Simulation summary

| Formula | Symmetry | Case | Method | Remark | Result | lab value |
|---|---|---|---|---|---|---|
| TaSi | P6₃/mmc, No. 194 | 4.5 GPa | GGA-PBE | - | density of states within about 0.2 eV of the Fermi level 0.813 states/eV per atom | - |
| CsBiRe₂O₈ | P3̄m1, No. 164 | ε_biax = +3% in the (0001) plane, all other strains zero | PET-OMAD-S (machine-learned potential) | - | energy relative to the unstrained cell 5.513 meV/atom; mean in-plane stress, positive in tension 1.242 GPa | - |
| Ti₆AlSiC₄ | P6̄m2, No. 187 | - | GGA-PBE | - | volume 12 Å³/atom | - |
| PtSe2 | Pa-3 | at 3 GPa | r²SCAN | - | calculated band gap 0.0 eV | PtSe2 (1T, P-3m1): band gap 0.62 eV (film, bilayer, scanning tunneling spectroscopy) |
| Na₂CuP | Cmcm, No. 63 | uniaxial strain ε = +2.4% along [100] | PET-MAD-S 1.6 (machine-learned potential) | - | energy relative to the unstrained cell 2.619 meV/atom; uniaxial stress, positive in tension 1.729 GPa | - |
| Mg₇Ta | Fm3̄m, No. 225 | - | GGA-PBE | without LO-TO splitting | highest zone-center phonon 304 cm-1 | - |
| wurtzite gallium monoarsenide | P6₃mc, No. 186 | - | LAK | without LO-TO splitting | highest zone-center phonon 282 cm-1 | GaAs (P63mc): highest zone-centre phonon 267 cm⁻¹ (nanostructure, Raman scattering at room temperature) |
| SbPbBiO₆ | P312, No. 149 | - | MACE-MPA-0 (machine-learned potential) | - | volume 16 Å³/atom | - |
| WFePtNi | P4mm, No. 99 | - | PET-OMat-S (machine-learned potential) | - | formation energy -0.1 eV/atom | - |
| B2 rhodium aluminide | - | - | GGA-PBEsol | - | volume 13 Å³/atom | - |
| zinc-blende copper monochloride | F4̄3m, No. 216 | starting from the zincblende phase | GGA-PBEsol | - | energy relative to the wurtzite structure -0.71 meV/atom | - |
| ordered Ge₀.₂₅Si₀.₇₅O₂ | P2/m, No. 10 | - | rigid-ion Morse (force field) | - | shear modulus (Hill average) 145.4 GPa; Young's modulus (Hill average) 375.3 GPa; Poisson's ratio (Hill average) 0.290; longitudinal speed of sound in a polycrystal 10.37 km/s; transverse speed of sound in a polycrystal 5.635 km/s; elastic Debye temperature 913.3 K | - |
| AgBO₂ (silver metaborate) | P2₁/c, No. 14 | - | BLYP | doubtful: it includes the strain energy of another functional's geometry | formation energy -1.5 eV/atom | - |
| PdNi₃ | Fm3̄m, No. 225 | - | r²SCAN | - | density of states within about 0.2 eV of the Fermi level 1.018 states/eV per atom; mean Fermi velocity 3.634 10⁵ m/s; spin polarisation near the Fermi level -71.24 %; largest spin moment on one atom 0.759 μB | - |
| 2H beta-gallium monoselenide | - | +2.25% [11̄00]/[0001] shear strain | PBE+D3(BJ) | doubtful | mean electronic relative permittivity 7.911; long-wavelength refractive index (mean over directions) 2.813 | unstrained GaSe (hexagonal, P63/mmc): electronic permittivity 5.76 (along c); unstrained GaSe (phase not stated): refractive index 2.94 (at 589 nm) |
| LaMnZn2 | P4/mmm | spins alternating (001) planes | PW91 | doubtful: it includes the strain energy of another functional's geometry | energy relative to the ferromagnetic start 1.08 meV per Mn atom | - |
| GaB₃As₃Sb | Pmm2, No. 25 | - | GGA-PBEsol | - | volume 17 Å³/atom | - |
| TiSiO₄ (titanium orthosilicate) | Fmmm, No. 69 | - | SevenNet-0 (machine-learned potential) | - | shear modulus (Hill average) 19.21 GPa; Young's modulus (Hill average) 54.10 GPa; Poisson's ratio (Hill average) 0.408; longitudinal speed of sound in a polycrystal 8.304 km/s; transverse speed of sound in a polycrystal 3.269 km/s; elastic Debye temperature 396.4 K | - |
| TaNbO₅ | Pmm2, No. 25 | +2% biaxial strain parallel to (001) | HSE06@PBE | - | calculated band gap 3.4 eV | - |
| MnFe₂Pt₃Ni₆ | Pmm2, No. 25 | - | r²SCAN | doubtful: it includes the strain energy of another functional's geometry | formation energy -0.3 eV/atom | - |
| CdAlGaS₄ | P2, No. 3 | uniaxial strain ε = +2% along [100] | GGA-PBE | - | energy relative to the unstrained cell 0.934 meV/atom; uniaxial stress, positive in tension 0.749 GPa | - |
| CdP₂SnS₆ | R3̄, No. 148 | ordering with R3̄ symmetry, 0% of pairs unlike | rev-vdW-DF2 | - | energy relative to the R3 order 6.053 meV/atom | - |
| beta′-MgAg | - | - | WC | without LO-TO splitting | highest zone-center phonon 207 cm-1 | - |
| ordered InAs₀.₂Sb₀.₈ | P4/mmm, No. 123 | - | optB86b-vdW | doubtful | density of states within about 0.2 eV of the Fermi level 0.505 states/eV per atom | - |
| MnAl₂B₆ | R3̄m, No. 166 | - | MACE-MPA-0 (machine-learned potential) | without LO-TO splitting | highest zone-center phonon 775 cm-1 | - |
| Hf₃As₄ | I4̄3d, No. 220 | - | GGA-PBEsol | - | density of states within about 0.4 eV of the Fermi level 0.204 states/eV per atom | - |
| PbSrNF | R3m, No. 160 | - | SevenNet-0 (machine-learned potential) | doubtful: it relaxed to a cell whose proportions differ from the given one's by over 8% | lowest optical phonon at the zone centre (negative if imaginary) 53.54 cm⁻¹ | - |
| ordered Zr₀.₅Ti₀.₅O₂ | Pmma, No. 51 | - | GGA-PBEsol | - | lowest optical phonon at the zone centre (negative if imaginary) -149.2 cm⁻¹; mean electronic relative permittivity 5.516; long-wavelength refractive index (mean over directions) 2.349 | Zr0.5Ti0.5O2 (Pbcn): refractive index 2.2 (film, at 500 nm) |
| Co₃Pd₄Ni₃ | Cm, No. 8 | uniaxial strain ε = -1.6% along [100] | GGA-PBEsol | - | longest distance from Ni to its first shell of neighbours 2.780 Å; mean transverse strain 0.698 % | - |
| ScInAl₂O₆ | R3, No. 146 | - | GGA-PBE | - | calculated smallest direct gap 3.594 eV | - |
| LiAgCo₂O₄ | P6₃/mmc, No. 194 | - | PBE+U | - | volume 11 Å³/atom | - |
| cubic strontium tin oxide | Pm3̄m, No. 221 | 8 GPa | r²SCAN+SOC | - | electron effective mass 0.25 m_e | - |